DFT results

Task: estimate the r2SCAN+SOC result for In in I4/mmm (+2% uniaxial strain along [001]).
Answer: theoretical E_gap 0.00 eV
When unstrained In (I4/mmm) is measured, the band gap is 0 eV (a metal, no gap).

Task: estimate the DSH result for In2SSe2 in Cc.
Answer: theoretical E_gap 2.42 eV

Q: What does r2SCAN0 give for Sr2CdBi2 in Cmc21?
A: The theoretical E_gap is 1.26 eV.

Task: estimate the HSE result for CrCu2ScN in P4/mmm.
Answer: theoretical E_gap 0.00 eV

Task: estimate the r2SCAN+D3(BJ)-ATM result for CsRb2MgBr5 in Immm.
Answer: theoretical E_gap 4.54 eV

Task: estimate the HSE result for Ba3SrAu2O4I2 in Cm.
Answer: theoretical E_gap 3.43 eV

Q: What does HSE give for BaAuZn2Ga in I4mm?
A: The theoretical E_gap is 0.00 eV.

Q: What does r²SCAN give for W2IrCo in I4/mmm?
A: The theoretical E_gap is 0.00 eV.

Task: estimate the HSE12s result for ordered Si0.5Ge0.5 in P-4m2 ([100] axis strained uniaxially by +3%).
Answer: theoretical E_gap 0.66 eV
Measurements on Si0.5Ge0.5 (alloy, amorphous) find an optical gap of 1.45 eV (film, hydrogenated a-Si,Ge:H, about 50 at.% Ge, glow discharge, Tauc plot).

Task: estimate the GGA-PBEsol result for Y3Hg2In in P4/mmm.
Answer: theoretical E_gap 0.00 eV

Task: estimate the r2SCAN+D3(BJ) result for SrAg2GaSn in Imm2.
Answer: theoretical E_gap 0.00 eV

Task: estimate the GGA-PBEsol result for Cd4S3Se in R3m.
Answer: theoretical E_gap 0.66 eV

Q: What does HSE give for HfNbSi2C4 in P3m1 (ε_biax = -2.25% in the (0001) plane, all other strains zero)?
A: The theoretical E_gap is 0.00 eV.

Q: What does DFT-LDA give for Cs3VO4 in Imm2 (keeping the Tl3VO4 lattice)?
A: The theoretical E_gap is 4.08 eV.

Q: What does HSE give for CdSiN2 in I-42d (under an applied pressure of 20 GPa)?
A: The theoretical E_gap is 3.57 eV.

Task: estimate the WC result for HfIrBi in F-43m (keeping the HfCoBi lattice).
Answer: theoretical E_gap 0.94 eV

Task: estimate the r²SCAN result for KLi2As in Pmmn.
Answer: theoretical E_gap 1.20 eV

Q: What does HSE give for TiAg in Pmma?
A: The theoretical E_gap is 0.00 eV.

Task: estimate the BEEF-vdW result for BaCaIrAgN in Imma.
Answer: theoretical E_gap 0.00 eV

Q: What does DFT-LDA give for greenockite (CdS)?
A: The theoretical E_gap is 0.85 eV.
Experiment gives it a band gap of 2.42 eV (hexagonal).

Q: What does DFT-LDA give for BaCaAg2P2 in P-3m1?
A: The theoretical E_gap is 0.00 eV.

Q: What does HSE06@PBE give for thiogallate-type CdAl2S4?
A: The theoretical E_gap is 3.99 eV.
In experiments on CdAl2S4 (I-4), the band gap is 3.94 eV (single crystal, 85 K, transmittance and reflectance).

Task: estimate the AM05 result for Zr2Ta5NbO12 in P1.
Answer: theoretical E_gap 0.91 eV

Q: What does DD-r2SCANH+SOC give for BeHgZn3S5 in R3m?
A: The theoretical E_gap is 2.40 eV.

Q: What does evGW0@r2SCAN give for AgInGeTeS3 in P1?
A: The theoretical E_gap is 2.47 eV.

Q: What does HSE12s give for BeMg3Se2Te2 in Pmm2?
A: The theoretical E_gap is 2.88 eV.

Q: What does HISS give for CsClF6 in R-3m ([11-20] axis strained uniaxially by +1%)?
A: The theoretical E_gap is 5.20 eV.

Q: What does RS-DDH give for Ba3Ti2O7 in I4/mmm?
A: The theoretical E_gap is 3.74 eV.

Q: What does HSE give for NiB in Cmcm (-4.5% uniaxial strain along [010], other dimensions held)?
A: The theoretical E_gap is 0.00 eV.
Experimentally, unstrained NiB (Cmcm) has a band gap of 0 eV (metallic, no gap).

Q: What does HSE give for SnSiO4 in I-4 (-1.2% uniaxial strain along [100])?
A: The theoretical E_gap is 5.24 eV.

Task: estimate the GGA-PBEsol result for NaRhTe2 in R3m.
Answer: theoretical E_gap 0.00 eV

Task: estimate the GGA-PBEsol result for CsBiN in C2/m (+2% (010) biaxial strain).
Answer: theoretical E_gap 0.00 eV